Simulation summary

With r2SCAN meta-GGA, we obtain for Na₅SiO₃N (P2₁/m) a volume of 12.7 Å³ per atom.
With r2SCAN meta-GGA, we obtain for CrNb₂AsTe₃ (P2₁/m) a volume of 24.6 Å³ per atom.
With r2SCAN meta-GGA, we obtain for face-centered cubic La (non-spin-polarized) a formation energy of 0.01 eV per atom.
With the study of a defect in DD-RSH-CAM (with r²SCAN's lattice and size correction), we obtain for an As-site vacancy in K₄Li₂CaSiAs₄ (I4̄2m) a defect's donor level by DD-RSH-CAM, below the conduction-band bottom of 0.55 eV and a defect's deepest level by DD-RSH-CAM, from the nearer band edge of 0.67 eV.
With r²SCAN+rVV10, we obtain for the (0001) surface of KAc2SbTe2 (P-3m1) (remark: may be polar) a surface energy of 0.73 J/m².
Calculations on Cu₁₅RhB₁₆Se₁₆S₁₆ (P1) with r²SCANh yield a formation energy of -0.33 eV per atom.
With r²SCAN+rVV10, we obtain for NbPdSi (Pnma) a bulk modulus of 214 GPa.
Calculations on a neutral vanadium-site vacancy in BaV₁₀O₁₇ (C2/c) (V-rich) with r²SCAN+U yield a formation energy of 3.32 eV.
With r2SCAN meta-GGA, we obtain for Ta₈Sn₃N₄ (P3̄) a volume of 16.1 Å³ per atom.
Calculations on TiNiCuSn (F4̄3m) with r2SCAN meta-GGA yield a volume of 14.4 Å³ per atom.
Calculations on a (112)-oriented surface of ReFeP (Pnma) (non-spin-polarized) with r2SCAN meta-GGA yield a work function of 4.61 eV.
Calculations on 3R-MoTe2 (R3m) with r²SCAN+rVV10 yield a volume of 25.8 Å³ per atom. When MoTe2 (P63/mmc) is measured, the volume is 24.96 Å³/atom (diffraction).
Calculations on Zr₃Si₃TeSe₂ (Cmm2) with r²SCAN+rVV10 yield a mean surface energy of the equilibrium shape of 0.61 J/m², a share of the equilibrium shape on its main form of face of 71 %, a flatness of the equilibrium shape of 5.34, an elongation of the equilibrium shape of 1, a sphericity of the equilibrium shape of 0.61 and a formation energy of a 5 nm particle of -0.962 eV per atom.
With DFT (PBEsol), we obtain for KCuSi4O9 (C2/m) a density of 2.45 g/cm³ and an energy above competing phases of 53 meV/atom.
With HSE06 hybrid DFT, we obtain for Hf2TaO2N3 (Cmcm) a calculated band gap of 3.04 eV.
Calculations on Li₁₄Zn₁₂N₁₃ (R3) with r2SCAN meta-GGA yield a volume of 9.5 Å³ per atom.
With r2SCAN meta-GGA, we obtain for Sc₇Ni₃Zn₂ (C2/m) a bulk modulus of 90 GPa.
With r2SCAN meta-GGA, we obtain for Ni₂₀Sn₃B₆ (Fm3̄m) a formation energy of -0.25 eV per atom.
Calculations on La₄AlTe₃ (I4/mmm) with r2SCAN meta-GGA yield a calculated band gap of 0.00 eV.
Calculations on CdZnIn₄Se₄S₄ (P4̄) with r²SCAN+rVV10 yield a formation energy of -0.75 eV per atom.
Calculations on Co₂Ni (P3̄m1) with r2SCAN meta-GGA yield a shear modulus of 104 GPa and a Young's modulus of 270 GPa.
Calculations on Rb₅NaAl₃O₃(BO₃)₃ (P1) with r²SCAN, with faces that a learned potential relaxed and DFT didn't yield a formation energy of a 5 nm particle, from slabs that a learned potential relaxed and DFT didn't of -2.483 eV per atom.
With HSE06 with spin-orbit coupling where it matters, at 300 K, we obtain for BiIn₃O₆ (Ia3̄) (carriers: electrons) a density-of-states mass of the electrons in HSE06 of 1.07 mₑ.
With r2SCAN meta-GGA, we obtain for K₂AuAs (Cmcm) a shear modulus of 11 GPa and a Young's modulus of 28 GPa.